DFT results

When ReMo$_2$Se$_4$Te$_2$ [P3m1] is calculated with r2SCAN+rVV10, the density of states within about 0.2 eV of the Fermi level is 0.251 states/eV per atom and the spin polarisation near the Fermi level is 64.89 %. When Mg$_2$GeO$_4$ [C2/m] (fixed Mg$_2$SnO$_4$ cell) is calculated with DFT-PBEsol (remark: doubtful: a control may not isolate what it is meant to, or may not be quite as described), the onset of strong absorption (10 per μm) is 4.146 eV, the reflectance at 589 nm is 10.38 %, the refractive index at 589 nm is 1.950, the refractive index at 193 nm is 2.297 and the extinction coefficient at 193 nm is 0.538. In experiments on unstrained Mg2GeO4 (spinel, Fd-3m), the refractive index is 1.768 (at 589 nm). We ran G0W0+BSE on Mg2Ti2Ir2InAl [P-4m2] (+0.5% biaxial strain in the (001) plane) and found that its median energy of the optical transitions is 2.645 eV. When Na$_2$HgMnCl$_6$ [R3] (ferromagnetic) is calculated with SCAN (remark: doubtful: it includes the strain energy of another functional's geometry), the energy of formation is -1.51 eV/atom. When LiPtNiGa [F-43m] is calculated with DFT-r2SCAN, the theoretical band gap is 0.00 eV. We ran mTASK on AgCu$_2$GaSe$_4$ [I-42m] and found that its density of states within about 0.2 eV of the Fermi level is 0.654 states/eV per atom. When Sb$_2$S$_2$Se [Immm] is calculated with PBE0 (remark: doubtful), the theoretical smallest direct gap is 0.864 eV and the median energy of the optical transitions is 2.837 eV. As measured, Sb2S2Se (alloy, Pnma) has a band gap of 1.42 eV (film, optical transmission). We ran vdW-DF-cx on PdSn [P6/mmm] (remark: doubtful: it includes the strain energy of another functional's geometry) and found that its energy of formation is -0.43 eV/atom.